Within DFT-r2SCAN, NaLaAl4Si4 (space group P4/mmm) is found to have a volume of 19.2 Å³ per atom.
Within r²SCAN+rVV10, CsLiBe2I3Br3 (space group P1) is found to have a calculated least direct gap of 4.81 eV.
PdIBr (space group P212121) was studied in an optimally tuned hybrid (PBE-based), where its tuned share of exact exchange at short range equals 37.4 % and its spread of the Wannier function that it's tuned on equals 2.30 Å².
Within r²SCAN+rVV10, Sn(SO4)2 (space group P-3) is found to have a formation energy of -1.50 eV per atom. Experiment gives Sn(SO4)2 (phase not stated) a formation enthalpy of -393.4 kcal/mol (single crystal, 298 K).
Within r²SCAN+U, Nd2Cr3O12 (space group Pba2) is found to have a formation energy of -2.39 eV per atom.
an Ir2Al3(102) slab (space group P-4c2) was studied in DFT-r2SCAN, where its surface energy equals 1.50 J/m².
Mg3NiO4 (space group Pm-3m) (temperature: 300, grain: 20) was studied in r²SCAN+U (remark: without scattering by spins), where its lattice thermal conductivity in its best direction at 300 K by the Boltzmann equation in r2SCAN+U equals 39.01 W/(m K), its mean lattice thermal conductivity with one isotope of each element at 300 K by the Boltzmann equation in r2SCAN+U equals 41.12 W/(m K), its lattice thermal conductivity along a at 300 K by the Boltzmann equation in r2SCAN+U equals 39.01 W/(m K), its lattice thermal conductivity along b at 300 K by the Boltzmann equation in r2SCAN+U equals 39.01 W/(m K) and its lattice thermal conductivity along c at 300 K by the Boltzmann equation in r2SCAN+U equals 39.01 W/(m K).
Within DFT-r2SCAN, Na2BiSbS4 (space group P-1) is found to have a volume of 23.9 Å³ per atom.
Rh2WO6 (space group P42/mnm) was studied in r²SCANh, where its calculated least direct gap equals 0.99 eV, its density equals 8.38 g/cm³ and its energy above competing phases equals -10 meV/atom.
Within DFT-r2SCAN, KTl6In7S14 (space group R-3) (temperature: 300) is found to have a lattice thermal conductivity in its best direction at 300 K by the Boltzmann equation in r2SCAN of 0.97 W/(m K), a mean lattice thermal conductivity with one isotope of each element at 300 K by the Boltzmann equation in r2SCAN of 0.85 W/(m K), a share of the heat-carrying phonons' scattering that is by four-phonon collisions at 300 K by the Boltzmann equation in r2SCAN of 18.2 %, a free path beyond which half of the heat is carried at 300 K by the Boltzmann equation in r2SCAN of 2.6 nm, a lattice thermal conductivity along a at 300 K by the Boltzmann equation in r2SCAN of 0.97 W/(m K) and a lattice thermal conductivity along b at 300 K by the Boltzmann equation in r2SCAN of 0.97 W/(m K).
Sn4As2Te (space group R-3m) was studied in r²SCAN, for the best-conducting or the mean polarisation (remark: above a zero of ε1 at 0.35 eV that is too damped to count), where its energy of the lowest plasmon for the best-conducting or the mean polarisation equals 15.21 eV.
Within DFT-r2SCAN, La4OsCI2 (space group P-3m1) is found to have a formation energy of -0.84 eV per atom.
Within DFT-r2SCAN, Mg8Ti4C2O9N (space group P-3m1) is found to have a net magnetic moment of 0.00 μB per atom.
Within DFT-r2SCAN, BaBiCuSe3 (space group Pnma) is found to have a shear modulus of 23 GPa and a Young's modulus of 58 GPa.
Within DFT-r2SCAN, Sr2Pb (space group C2/m) is found to have a volume of 38.1 Å³ per atom. When Sr2Pb (Pnma) is measured, the volume is 38.47 Å³/atom (diffraction).
a V2Mo2C3(100) slab (space group I4/mmm) was studied in DFT-r2SCAN, where its work function equals 4.22 eV.
LaLuTi2O7 (space group P21) was studied in r²SCAN+U, where its calculated least direct gap equals 3.44 eV.
Within DFT-r2SCAN, Ni3Sn (space group Fm-3m) is found to have a root-mean-square Fermi velocity of 5.16 10⁵ m/s, a plasma frequency along a of 5.99 eV, a plasma frequency along b of 5.99 eV and a plasma frequency along c of 5.99 eV.
Li5Si3 (space group R-3m) (spin-orbit: if heavy) was studied in anisotropic Eliashberg theory in r²SCAN, where its superconducting temperature by anisotropic Eliashberg theory in r2SCAN, with any correction for spin-orbit coupling equals 1.7 K.
BaMgAsH (space group P4/nmm) (temperature: 300) was studied in DFT-HSE06, where its lattice thermal conductivity in its best direction at 300 K by the Boltzmann equation in HSE06 equals 6.80 W/(m K), its mean lattice thermal conductivity with one isotope of each element at 300 K by the Boltzmann equation in HSE06 equals 5.55 W/(m K), its share of the heat-carrying phonons' scattering that is by four-phonon collisions at 300 K by the Boltzmann equation in HSE06 equals 6.5 %, its free path beyond which half of the heat is carried at 300 K by the Boltzmann equation in HSE06 equals 18.2 nm, its lattice thermal conductivity along a at 300 K by the Boltzmann equation in HSE06 equals 6.80 W/(m K) and its lattice thermal conductivity along b at 300 K by the Boltzmann equation in HSE06 equals 6.80 W/(m K).
Within vdW-DF3-opt2, Mo2SiO8 (space group C2) is found to have a net magnetic moment of 0.00 μB per atom.
Within Boltzmann equation in the hybrid HSE06, Na2TaNbO4 (space group P-6m2) (temperature: 300) is found to have a mean lattice thermal conductivity at 300 K by the Boltzmann equation in HSE06 of 33.60 W/(m K), a mean width of the phonons, as a share of their frequency, in HSE06 at 300 K of 0.9 % and a share of the lattice thermal conductivity that is tunnelling between modes at 300 K by the Boltzmann equation in HSE06 of 0.42 %.
Within DFT-HSE06, KTaSi2O7 (space group P4bm) is found to have a calculated least direct gap of 5.77 eV and a calculated band gap with spin-orbit coupling of 5.65 eV.
BaPbTi2O6 (space group P3m1) was studied in r²SCAN with the gap of HSE06, with independent particles, where its highest principal refractive index at 532 nm equals 2.52.
an YPS(001) slab (space group Pnma) was studied in DFT-r2SCAN, where its surface energy equals 0.52 J/m².
Within DFT-r2SCAN, Ga3GeCN3 (space group Pmn21) is found to have a density of 6.04 g/cm³, an energy above competing phases of 169 meV/atom and a cohesive energy of 4.62 eV/atom.
Within DFT-r2SCAN, hexagonal YAlO3 (space group P63/mmc) is found to have a static dielectric constant of 14.7. Measurements on YAlO3 (orthorhombic, Pnma) find a static permittivity of 16 (at 1 MHz).
MgMn4S5 (space group I4/mmm) was studied in DFT-r2SCAN, where its formation energy equals -1.19 eV per atom.
Within r²SCAN+D4, ZrTe2S (space group P21/m) is found to have a bulk modulus of 21 GPa.
Within a Pourbaix diagram (r²SCAN, with tabulated energies of ions and oxides), Na2LiMgB6C6 (space group P312) (pH: 7) is found to have a driving force to decompose in water at pH 7 and 1.23 V of 5.15 eV per atom, a share of its atoms other than O and H that dissolve or leave as gas at pH 7 and 1.23 V of 100 % and a volume of the solids with oxygen that it turns into at pH 7 and 1.23 V, over its own of 0.0.
Within DFT-r2SCAN, the (110) surface of wolframite-type MgMoO4 (space group P2/c) is found to have a surface energy of 0.71 J/m².
Within r²SCAN+rVV10, a Zr3Co3CuSnBi2(001) slab (space group Imm2) (NSP calculation) (remark: may be polar) is found to have a surface energy of 1.85 J/m².